DFT results

compound, space group, system, functional, remark, electron work function [eV], expt.
LaScSb (lanthanum scandium antimonide), #139, "(100) facet, film thickness 9.0 Å", PBE, -, 2.65, -
rutile CrO2, P42/mnm, "(100) surface, 4.4 Å film", PBEsol, -, 5.78, -
TiMoCoAu, P4mm, "(110) surface, 6.7 Å film", PBEsol, -, 4.63, -
B2 NiAl, Pm-3m, "(110) surface, 10.1 Å film", PBEsol, -, 4.84, "work function = 4.8 eV (single crystal, (110) face)"
TiSe (titanium selenide), #62, "(100) facet, film thickness 12.8 Å", PBEsol, -, 4.76, -
In3GaSe4 (indium gallium selenide), -, "tin atom occupying an indium lattice site (site 3 of 3) in a sheet, 8.33% Sn doping", PBEsol, -, 4.15, -
intermetallic NbW(010), #65, film thickness 6.8 Å, PBE, -, 4.69, -
Ni2GeSi(100), #4, film thickness 14.0 Å, PBE, -, 4.56, -
intermetallic CoCu(11-20), #187, film thickness 8.6 Å, PBE, -, 3.92, -
Cr(111), #229, film thickness 7.3 Å, r²SCAN+rVV10, -, 4.33, "Cr (Im-3m): work function = 4.37 eV (300 K, photoelectric threshold)"
TiMoN2 (titanium molybdenum nitride), #164, "(10-10) facet, film thickness 7.4 Å", PBE, -, 3.96, -
SrGe2, P-3m1, "(11-20) surface, 4.1 Å film", PBEsol, -, 3.69, -
MoSi2, -, "(100) film, about 8 Å thick, with W for the outermost Mo", r2SCAN, -, 5.03, -
orthorhombic SnAg3(100), -, film thickness 4.8 Å, PBEsol, doubtful, 4.50, -
intermetallic FeCoPt(100), #44, film thickness 3.9 Å, PBEsol, -, 4.79, -
intermetallic Mn2Fe3(010), #69, film thickness 7.8 Å, PBEsol, -, 4.96, -
ThNiIn, P-62m, "(10-10) surface, 12.5 Å film", r2SCAN, -, 3.07, -
intermetallic ScAu2(001), #139, film thickness 17.6 Å, PBE, -, 4.80, -
intermetallic IrRhAl2(110), #123, film thickness 8.4 Å, r²SCAN+rVV10, -, 5.09, -
HfNiGe2 (hafnium nickel germanide), #31, "(100) facet, film thickness 5.8 Å", PBEsol, -, 4.39, -
NbAsP(100), #12, film thickness 12.1 Å, PBEsol, -, 4.65, -
MnCoP (manganese cobalt phosphide), #62, "(010) facet, film thickness 6.9 Å", WC, -, 4.30, -
NbS2, I41/amd, "(001) surface, 11.9 Å film", PBEsol, -, 5.14, -
HfPtGe2 (hafnium platinum germanide), #31, "(010) facet, film thickness 11.5 Å", optB86b-vdW, -, 4.02, -
IrCo2Ni, -, "(100) film, about 10 Å thick ({100} on the underlying tetragonal axes), with Pt for the outermost Co", r2SCAN, doubtful, 4.91, -
WCr2Si6, C222, "(001) surface, 6.4 Å film", PBEsol, doubtful, 4.45, -
MgCdZn2O4 (magnesium cadmium zinc oxide), #38, "(010) facet, film thickness 8.0 Å", PBE, -, 4.99, -
Zr2SiGe(010), #11, film thickness 7.7 Å, PBE, -, 3.53, -
MnP-type RuAs(001), -, film thickness 9.5 Å, LDA, -, 5.09, -
intermetallic Fe2Ni(110), #67, film thickness 4.6 Å, PBEsol, "doubtful: the cells may differ in a second way, such as a distortion that only some of them made, so their differences needn't come from the stated change", 4.51, -
NiPdGeSi(110), #25, film thickness 4.7 Å, PBEsol, -, 4.77, -
intermetallic Fe2CoPd(110), #123, film thickness 3.9 Å, PBE, -, 4.60, -